## spinel MnO<sub>2</sub>(001) surface, 8.0 Å film
vdW-DF2 results
remark: not the ground state
theoretical bandgap: 0.0 eV
observed: bulk MnO2 (β): band gap 0.26 eV (thermal gap from intrinsic conduction, intrinsic conductivity vs temperature)

## Mg<sub>4</sub>ZnSn<sub>3</sub>(110) surface (P4/mmm), 11.3 Å film
HISS results
theoretical bandgap: 0.0 eV

## CdHgS<sub>2</sub>(100) surface (P-4m2), 18.6 Å film
HISS results
theoretical bandgap: 1.9 eV

## HfPdGe (Pnma)
DFT (PBEsol) results
theoretical bandgap: 0.0 eV

## Ga2ScAlO6 (R3)
TASK results
theoretical bandgap: 5.5 eV

## Mg<sub>2</sub>HfO<sub>4</sub>(010) surface (C2/m), 8.2 Å film
hybrid DFT (HSE06) results
theoretical bandgap: 3.2 eV

## Zn<sub>2</sub>SeTe(110) surface (I-42d), 14.5 Å film
WC results
theoretical bandgap: 1.5 eV
observed: bulk ZnSe0.5Te0.5 (alloy, F-43m): band gap 2.12 eV

## BaSnBi<sub>2</sub>(110) surface (Cmcm), 9.0 Å film
hybrid DFT (HSE06) results
theoretical bandgap: 0.0 eV

## NbWV<sub>2</sub>S<sub>5</sub>Te<sub>3</sub> (Pm)
DFT (r2SCAN) results
theoretical bandgap: 0.0 eV

## Mg<sub>5</sub>In<sub>2</sub>Ga(100) surface (I4/mmm), 11.1 Å film
hybrid DFT (HSE06) results
theoretical bandgap: 0.0 eV

## TaNb<sub>3</sub>As<sub>4</sub>Se<sub>4</sub> (C2)
hybrid DFT (HSE06) results
theoretical bandgap: 0.0 eV

## TiIr<sub>2</sub>RhAl<sub>4</sub>(11-20) surface (R-3m), 6.4 Å film
DFT (PBEsol) results
remark: not the ground state
theoretical bandgap: 0.0 eV

## LaGa<sub>3</sub>Al (I4mm)
DFT (r2SCAN) results
theoretical bandgap: 0.0 eV

## Au<sub>2</sub>Ag<sub>3</sub>(010) surface (Fdd2), 10.5 Å film
r2SCAN+SOC results
theoretical bandgap: 0.0 eV

## YPd3Au4 (I4/mmm), (100) surface, 4.1 Å film
hybrid DFT (HSE06) results
theoretical bandgap: 0.0 eV

## CoPtZn<sub>2</sub>(110) surface (Fm-3m), 10.4 Å film
mBEEF results
theoretical bandgap: 0.0 eV

## Ta<sub>6</sub>OsRu (P4/mmm)
DFT (r2SCAN) results
theoretical bandgap: 0.0 eV

## L12 CrPt3 (Pm-3m)
AM05 results
theoretical bandgap: 0.0 eV

## SrPd<sub>2</sub>P<sub>4</sub>, (100) slab, about 10 Å thick (on the ordered crystal's own axes), with As for the outermost P
hybrid DFT (HSE06) results
theoretical bandgap: 0.0 eV

## CaNiGa<sub>2</sub>(001) surface (Cmcm), 13.8 Å film
hybrid DFT (HSE06) results
theoretical bandgap: 0.0 eV

## Sr<sub>2</sub>GaSbP(100) surface (P2<sub>1</sub>/m), 13.9 Å film
r2SCAN+SOC results
theoretical bandgap: 0.0 eV

## Ta<sub>5</sub>Mo<sub>3</sub>(110) surface (P4/mmm), 9.1 Å film
hybrid DFT (HSE06) results
theoretical bandgap: 0.0 eV

## PtAg<sub>2</sub>Cu<sub>4</sub>(11-20) surface (R3m), 5.4 Å film
hybrid DFT (HSE06) results
theoretical bandgap: 0.0 eV

## Zr4TaS10 (C2/m), sheet, 2 layers
HSE06+D3(BJ) results
theoretical bandgap: 0.0 eV

## AgBiOS (P4/nmm)
DD-r2SCANH results
theoretical bandgap: 1.3 eV
observed: band gap 1.5 eV (tetragonal ZrSiCuAs type, powder, diffuse reflectance UV-Vis)

## TiSn<sub>4</sub>Se<sub>10</sub> (C2/m), ultrathin sheet, 2 layers
HSE06+D3 results
theoretical bandgap: 0.8 eV

## Ni<sub>3</sub>GeSe<sub>4</sub>(100) surface (I-42m), 5.4 Å film
DFT (PBEsol) results
theoretical bandgap: 0.0 eV

## Sb3SeS2 (P1)
HSE06+D3(BJ) results
theoretical bandgap: 0.0 eV

## Ca8Bi3AsO2 (Amm2)
hybrid DFT (HSE06) results
theoretical bandgap: 1.6 eV

## FePt<sub>2</sub>(001) surface (I4/mmm), 22.6 Å film
HSE12s results
theoretical bandgap: 0.0 eV

## In<sub>3</sub>Ga<sub>3</sub>PAs<sub>5</sub> (P1)
DFT (r2SCAN) results
theoretical bandgap: 0.5 eV

## Sr3SSe2 (P-3m1), (11-20) surface, 8.7 Å film
DFT (PBEsol) results
theoretical bandgap: 2.1 eV